Calculated properties

* Cu15RhB16Se16S16 (P1): r2SCANh ΔEf -0.33 eV/atom
* SrMgSbF (P4/nmm, #129): HSE06 calculated band gap Eg 1.68 eV
* calcium lutetium oxide CaLu2O4 (Pnma, #62), site: Lu: an estimate of Ce³⁺'s light (PBEsol ΔSCF and a learned potential's force constants, scaled to measurement) estimated Ce³⁺ 5d→4f emission energy 2.23 eV
* Sr2GaAl intermetallic (P6_3/mmc, #194), (0001)-oriented surface: r2SCAN+rVV10 E_surf 0.41 J m⁻²
* sodium bismuth niobium oxide Na8Bi3Nb5O24 (R3, #146): r²SCAN theoretical density 5.14 g cm⁻³, ΔE vs. competing phases 35 meV/atom, E_coh 5.05 eV/atom
* layered lithium chromium oxide, ion: O, by: vacancy, directions: 1: a search for hops corrected in HSE06 (with a learned potential, which alone relaxed some or all structures) (remark: here with no correction for the supercell's size) HSE06 hybrid-functional diffusion barrier of oxygen vacancies along the easiest route 1.96 eV
* magnesium hafnium nitride Mg6Hf9N16 (P2, #3): HSE06 calculated band gap Eg 1.58 eV
* copper indium aluminum telluride Cu2InAlTe4 (I-4, #82): r2SCAN+rVV10 G-modulus 24 GPa, Young's modulus 63 GPa
* YNi4P4 (P4/mmm), (102) surface, no spin: r²SCAN E_surf 0.96 J m⁻²
* Cs4BeGa3Ti3O12(AsO4) (P1, #1): r²SCAN volume 17.8 Å³ per atom
* lead gallium tantalum oxide Pb2GaTaO6 (R3, #146), (11-23)-oriented surface: r²SCAN E_surf 0.96 J m⁻²
* Sc6Ta5Re3N16 (Amm2), (311) surface: PBEsol E_surf 2.49 J m⁻²
* Mg3Pt6HgGa2 intermetallic (I4/mmm, #139): PBEsol G-modulus 65 GPa, Young's modulus 173 GPa
* nickel thorium nitride NiThN2 (I4/mcm, #140), compare: mixture: RPBE V0 (RPBE) 13.22 Å³ per atom, ΔEf (RPBE) -0.719 eV/atom
* indium aluminum arsenide In3AlAs4 (Amm2, #38): HSE06 magnetic moment 0.00 μB per atom
* calcium magnesium selenide CaMgSe2 (R-3m, #166): the study of doping limits (r2SCAN, against HSE06's band edges) Fermi-level limit for hole doping, measured upward from the top of the valence band -0.26 eV, n-type Fermi-level limit below EC 0.43 eV, larger of the doping-limit offsets EC − E_lim(n) and E_lim(p) − EV 0.43 eV
* ScBe2 intermetallic (P6/mmm, #191): r²SCAN magnetic moment 0.00 μB per atom
* LaBiO2S (I4mm, #107): r2SCAN+rVV10 magnetic moment 0.00 μB per atom
* LaPtIn2 intermetallic (Cmcm, #63): r²SCAN magnetic moment 0.00 μB per atom
* lanthanum beryllate (C2/c, #15), point defect H_i: r2SCAN, against HSE06's band edges donor level below the CBM 1.90 eV, acceptor energy level EA measured from the top of the valence band 3.77 eV, min(ET − EV, EC − ET) for the deepest defect level 1.90 eV, formation energy of interstitial H⁺ with the Fermi level at the valence band maximum (H2 gas reference) -2.07 eV
* Ra(NO3)2 (Pnma): HSE06 calculated band gap Eg 5.27 eV
* manganese tin oxide MnSnO4 (Cmmm, #65): r2SCAN+U magnetic moment 0.00 μB per atom
* Ba6Ti3Te2O18 (Immm): r²SCAN ΔEf -2.77 eV/atom
* beryllium chromium nitride Be4CrN4 (P6_3mc, #186): r²SCAN magnetic moment 0.00 μB per atom